{"compound": "As2S3", "space_group": "P-1", "system": "+0.5% uniaxial strain along [010]", "method": "PET-MAD-S 1.6+D3(BJ) (machine-learned potential)", "average volume per atom [Å^3/atom]": 24.7, "experimental value": "unstrained As2S3 (P-1): volume 24.42 Å³/atom (diffraction)"}
{"compound": "rhombohedral BiSc2LiO6", "space_group": "R3", "system": "-1.5% biaxial strain in the (0001) plane", "method": "HSE06", "computed smallest direct gap [eV]": 4.119, "energy relative to the unstrained structure [meV per atom]": 4.922, "average in-plane stress (tensile positive) [GPa]": -4.482}
{"compound": "rhombohedral AlScY2O6", "space_group": "R-3", "system": "+1.6% uniaxial strain along [0001]", "method": "PBE0", "computed smallest direct gap [eV]": 7.091}
{"compound": "PuGe3", "space_group": "Pm-3m", "method": "PBEsol", "remark": "not the ground state", "net magnetization [Bohr magnetons per atom]": 0.00}
{"compound": "tetragonal Fe2UP2", "space_group": "P4/nmm", "system": "+1.5% biaxial strain in the (001) plane", "method": "optB86b-vdW", "net magnetization [Bohr magnetons per atom]": 0.06}
{"compound": "orthorhombic SnSiO4", "space_group": "Pmmm", "method": "PBEsol", "remark": "without LO-TO splitting", "highest phonon wavenumber at q = 0 (without LO–TO splitting) [cm⁻¹]": 900}
{"compound": "HgCd3S3Te", "space_group": "P3m1", "method": "PET-MAD-S 1.6+D3(BJ) (machine-learned potential)", "average volume per atom [Å^3/atom]": 27.3}
{"compound": "triclinic C8H16N2O8S2", "space_group": "P-1", "system": "-1% uniaxial strain along [001]", "method": "HISS", "computed E_gap [eV]": 5.45}
{"compound": "triclinic Zn2HgMg3S6", "space_group": "P1", "system": "Cm order with 40% unlike pairs", "method": "evGW@r2SCAN", "computed E_gap [eV]": 3.58}
{"compound": "cubic CrInCs2Cl6", "space_group": "Fm-3m", "method": "LDA", "remark": "not the ground state", "mh* (harmonic average over directions) [mₑ]": 0.395, "largest local magnetic moment (spin contribution) [μB]": 2.685}
{"compound": "V2CrRh5", "space_group": "Cm", "method": "PET-OMat-S (machine-learned potential)", "bulk modulus K [GPa]": 204}
{"compound": "ZnGa2GeO6", "space_group": "R3", "method": "sX-LDA", "conduction-band effective mass [mₑ]": 0.27}
{"compound": "monoclinic RbSeO2F", "space_group": "P21/m", "method": "SevenNet-0 (machine-learned potential)", "lowest Γ-point phonon frequency excluding acoustic modes (imaginary reported as negative) [cm⁻¹]": 33.41}
{"compound": "hexagonal WNiSb2", "space_group": "P63/mmc", "method": "PET-OMat-S (machine-learned potential)", "ΔEf [eV atom⁻¹]": 0.25}
{"compound": "hcp nickel", "system": "-3% biaxial strain in the (10-10) plane, other dimensions held", "method": "r2SCAN", "net magnetization [Bohr magnetons per atom]": 0.71, "experimental value": "unstrained Ni (fcc, Fm-3m): saturation moment per atom 0.61 μB (298 K)"}
{"compound": "Ca3MgC4N8", "space_group": "R-3m", "method": "PBEsol", "ΔEf [eV atom⁻¹]": -0.85}
{"compound": "cubic RhZrLiGe", "space_group": "F-43m", "method": "LDA", "remark": "doubtful", "conduction-band effective mass [mₑ]": 6.27}
{"compound": "tetragonal Pb4CdZnSr4O2S12", "space_group": "P-4", "method": "HSE06", "bulk modulus K [GPa]": 39}
{"compound": "tetragonal CrMo8", "space_group": "I4/mmm", "system": "+1% biaxial strain in the (001) plane", "method": "HSE12s", "computed E_gap [eV]": 0.00}
{"compound": "trigonal VW3S6Se2", "space_group": "P3m1", "method": "rVV10", "average volume per atom [Å^3/atom]": 19.1}
{"compound": "monoclinic C7H8S", "space_group": "P21", "system": "+1.2% biaxial strain in the (010) plane", "method": "rVV10", "conduction-band effective mass [mₑ]": 1.35}
{"compound": "trigonal Pb2Sn4STe5", "space_group": "P3m1", "system": "+3% uniaxial strain along [11-20], other dimensions held", "method": "HSE06", "mean distance to the closest neighbouring atom [Å]": 3.030, "smallest first-neighbour distance of sulfur [Å]": 2.693, "longest S–neighbour distance in the first coordination sphere [Å]": 3.343}
{"compound": "tetragonal Li4Pt5", "space_group": "I4/mmm", "method": "PET-OMat-S (machine-learned potential)", "Hill shear modulus [GPa]": 46.77, "Hill-averaged Young's modulus [GPa]": 123.1, "elastic tensor component C11 [GPa]": 151.7, "elastic tensor component C12 [GPa]": 72.61, "elastic tensor component C13 [GPa]": 98.73, "elastic tensor component C33 [GPa]": 177.3}
{"compound": "rhombohedral USrMg2O6", "space_group": "R-3", "method": "PBEsol", "computed smallest direct gap [eV]": 2.368}
{"compound": "ZnSbAs", "space_group": "P3m1", "system": "-4.5% biaxial strain in the (0001) plane", "method": "optPBE-vdW", "average volume per atom [Å^3/atom]": 21.9}
{"compound": "tetragonal Pt5Ni3Si4", "space_group": "I-42m", "system": "I-42m order with 42% unlike pairs", "method": "PET-OMat-S (machine-learned potential)", "ΔEf [eV atom⁻¹]": -0.59}
{"compound": "trigonal AlGa3Se3S", "space_group": "P3m1", "system": "+1.5% biaxial strain in the (0001) plane", "method": "HSE06+D3", "computed E_gap [eV]": 1.84}
{"compound": "monoclinic CuYSe2", "space_group": "C2/m", "method": "HSE12s", "remark": "doubtful", "conduction-band effective mass [mₑ]": 0.77}
{"compound": "tetragonal zirconium titanate", "space_group": "P-421m", "system": "+1% uniaxial strain along [001]", "method": "r2SCAN+rVV10", "remark": "doubtful", "conduction-band effective mass [mₑ]": 4.74}
{"compound": "orthorhombic GaAl3Au2Rh4Mn2Ti4", "space_group": "Fmm2", "system": "+1.5% uniaxial strain along [010]", "method": "PBEsol", "near-Fermi-level density of states (DOS, window half-width ≈ 0.4 eV) [states/eV per atom]": 0.453, "energy relative to the unstrained structure [meV per atom]": 1.844, "uniaxial stress σ (positive in tension) [GPa]": 2.802}
{"compound": "orthorhombic CBrN", "space_group": "Pmmn", "system": "-1.6% biaxial strain in the (010) plane", "method": "HSE06+D3", "average volume per atom [Å^3/atom]": 23.5}
{"compound": "FeIr3", "space_group": "P63/mmc", "method": "PBEsol+SOC", "remark": "not the ground state", "net magnetization [Bohr magnetons per atom]": 0.61}